Calculated properties

monoclinic ordered HgGeSe0.5S0.5 [P21/m, monoclinic] | DFT (PBEsol) | lattice parameter along the a axis: 7.101 Å | unit-cell parameter b: 5.472 Å | c: 7.385 Å | crystallographic density Dx: 7.703 g/cm3 | average distance from each atom to its closest neighbor: 2.627 Å | conventional unit cell angle β: 98.96 °
tetragonal HfCdF6 [P4/mmm, tetragonal] | DFT (r2SCAN) | lattice parameter along the a axis: 4.189 Å | c: 8.883 Å | crystallographic density Dx: 4.312 g/cm3 | average distance from each atom to its closest neighbor: 2.022 Å | maximum first-shell F–neighbour separation r_max: 2.095 Å
trigonal Ti2HfC2 [P3m1, trigonal], at a pressure of 2.5 GPa | DFT (r2SCAN) | lattice parameter along the a axis: 3.132 Å | c: 15.44 Å | crystallographic density Dx: 7.552 g/cm3 | average distance from each atom to its closest neighbor: 2.134 Å | minimum first-shell coordination distance d_min of Hf: 2.174 Å | maximum first-shell Hf–neighbour separation r_max: 2.306 Å
orthorhombic Al2NiSr [Cmcm, orthorhombic] | DFT (r2SCAN) | lattice parameter along the a axis: 4.103 Å | unit-cell parameter b: 11.37 Å | c: 7.151 Å | crystallographic density Dx: 3.988 g/cm3 | average distance from each atom to its closest neighbor: 2.603 Å
monoclinic La2Ru2CPb2 [C2/m, monoclinic] | DFT (r2SCAN) | lattice parameter along the a axis: 12.03 Å | unit-cell parameter b: 4.375 Å | c: 7.729 Å | crystallographic density Dx: 9.296 g/cm3 | average distance from each atom to its closest neighbor: 2.385 Å | conventional unit cell angle β: 127.3 °
tetragonal CrMo4Si3 [I4/mcm, tetragonal] | DFT (r2SCAN) | lattice parameter along the a axis: 9.579 Å | c: 4.773 Å | crystallographic density Dx: 7.886 g/cm3 | average distance from each atom to its closest neighbor: 2.485 Å
trigonal ordered SnPbS0.5Se1.5 [P3m1, trigonal], at a pressure of 1.5 GPa | DFT (r2SCAN) | lattice parameter along the a axis: 5.021 Å | c: 12.11 Å | crystallographic density Dx: 5.781 g/cm3 | average distance from each atom to its closest neighbor: 2.855 Å | minimum first-shell coordination distance d_min of Pb: 2.901 Å | maximum first-shell Pb–neighbour separation r_max: 3.236 Å
Zr3GeO8 [I-42m], at 1.5 GPa | hybrid DFT (HSE06) | lattice parameter along the a axis: 4.994 Å | c: 10.42 Å | crystallographic density Dx: 6.060 g/cm3 | average distance from each atom to its closest neighbor: 1.937 Å | minimum first-shell coordination distance d_min of O: 1.770 Å | maximum first-shell O–neighbour separation r_max: 2.163 Å [measured: Zr3GeO8 (I-42m) at ambient pressure: a = 5.005, c = 10.452 Å (diffraction)]